Simulation summary

Task: estimate the PET-MAD-S 1.6 (machine-learned potential) result for tetragonal Zn2SnSiAs4 (I-4).
Answer: atomic volume 23 Å³ per atom

Task: estimate the DFT-LDA result for MgGeO3 ilmenite.
Answer: atomic volume 10 Å³ per atom
Experiment gives MgGeO3 (R-3) a volume of 9.67 Å³/atom (diffraction).

Q: What does GGA-PBEsol give for monoclinic Cu2HgGeS2Te2 (C2) (+2% (010) biaxial strain)?
A: The atomic volume is 24 Å³ per atom.

Q: What does GGA-PBEsol give for Sr2Ag2SiGe (P4mm)?
A: The atomic volume is 24 Å³ per atom.

Q: What does PET-OMat-S (machine-learned potential) give for tetragonal Nb5Mo3 (P4/mmm)?
A: The atomic volume is 17 Å³ per atom.

Q: What does WC give for tetragonal ZnTiN2 (I-42d)?
A: The atomic volume is 12 Å³ per atom.

Task: estimate the HSE06 hybrid DFT result for VMnAs (P4/nmm).
Answer: atomic volume 15 Å³ per atom
When it is measured, the volume is 14.97 Å³/atom (diffraction).

Task: estimate the DFT-LDA result for Ca2PbI6 (C2/m).
Answer: atomic volume 38 Å³ per atom

Q: What does r2SCAN meta-GGA give for monoclinic Sn2TaNbO7 (Cm) (uniaxially strained by +1% along [001])?
A: The atomic volume is 14 Å³ per atom.

Task: estimate the r2SCAN meta-GGA result for orthorhombic Al2TaNbO8 (Immm).
Answer: atomic volume 10 Å³ per atom

Task: estimate the SCAN+rVV10 result for triclinic Hf2ZrTiS4Se4 (P1).
Answer: atomic volume 23 Å³ per atom

Task: estimate the r2SCAN meta-GGA result for Ga3AlPSb3 (Cm) (-1% biaxial strain in the (010) plane).
Answer: atomic volume 26 Å³ per atom

Task: estimate the MACE-MPA-0+D3(BJ) (machine-learned potential) result for TlIn3H4Te4 (P1) (remark: doubtful: it relaxed to a cell whose proportions differ from the given one's by over 8%).
Answer: atomic volume 31 Å³ per atom

Q: What does HSE06 hybrid DFT give for orthorhombic CoCuPd8 (Cmmm) (P = 6 GPa)?
A: The atomic volume is 14 Å³ per atom.

Task: estimate the GGA-PBEsol result for tetragonal Ga2AlAs3 (I-4m2).
Answer: atomic volume 23 Å³ per atom

Q: What does GGA-PBEsol give for orthorhombic Al2STe2 (Imm2) (remark: doubtful: two programs disagree under PBEsol)?
A: The atomic volume is 28 Å³ per atom.